{"compound": "TiWMoNi", "space_group": "F4̄3m", "method": "MACE-MPA-0 (machine-learned potential)", "formation energy [eV/atom]": -0.07}
{"compound": "8H-carborundum", "space_group": "P6₃mc", "system": "-1% uniaxial strain along [1-100]", "method": "GFN1-xTB (tight binding)", "energy relative to the unstrained cell [meV/atom]": 1.247, "uniaxial stress, positive in tension [GPa]": -3.541}
{"compound": "AgInBi", "space_group": "Imm2", "system": "-1% uniaxial strain along [010]", "method": "PBE", "density of states within about 0.2 eV of the Fermi level [states/eV per atom]": 0.440, "mean Fermi velocity [10⁵ m/s]": 9.215}
{"compound": "H-phase Ti₂CS", "method": "revTPSS", "volume [Å³/atom]": 12.4, "measured": "volume = 12.49 Å³/atom (diffraction)"}
{"compound": "PbSnO3", "space_group": "Amm2", "system": "+0.75% biaxial strain in the (010) plane", "method": "PBEsol", "theoretical band gap [eV]": 1.06, "measured": "unstrained PbSnO3 (Fd-3m): band gap = 2.8 eV (powder, UV-vis diffuse reflectance)"}
{"compound": "silver antimony disulfide", "space_group": "R3m", "method": "PBEsol", "remark": "doubtful", "mean electronic relative permittivity": 14.49, "long-wavelength refractive index (mean over directions)": 3.807}
{"compound": "BiTeCl", "space_group": "P63mc", "method": "PBE0@PBE", "theoretical smallest direct gap [eV]": 2.366, "measured": "band gap = 0.77 eV (an absorption edge that doping may raise slightly, at 5 K, by infrared transmission, on thin flakes)"}
{"compound": "Sr₃Hf₂ZrO₉", "space_group": "P4/mmm", "system": "-1.5% biaxial strain in the (001) plane", "method": "r2SCAN", "volume [Å³/atom]": 13.7}
{"compound": "HfTi₃Si₄", "space_group": "Pm", "system": "-3% uniaxial strain along [100]", "method": "WC", "density of states within about 0.2 eV of the Fermi level [states/eV per atom]": 0.272}
{"compound": "dipotassium fluorophosphate", "space_group": "Pnma", "system": "+2.4% uniaxial strain along [100]", "method": "PET-OMat-S (machine-learned potential)", "energy relative to the unstrained cell [meV/atom]": 0.808, "uniaxial stress, positive in tension [GPa]": 0.597}
{"compound": "indium(II) sulfide", "space_group": "I4/mcm", "system": "+1.5% uniaxial strain along [001]", "method": "PBE", "mean transverse strain [%]": -0.346}
{"compound": "SnNb2S6", "space_group": "P-3m1", "method": "PBE+D3(BJ)", "remark": "without LO-TO splitting", "highest zone-center phonon frequency [cm-1]": 386}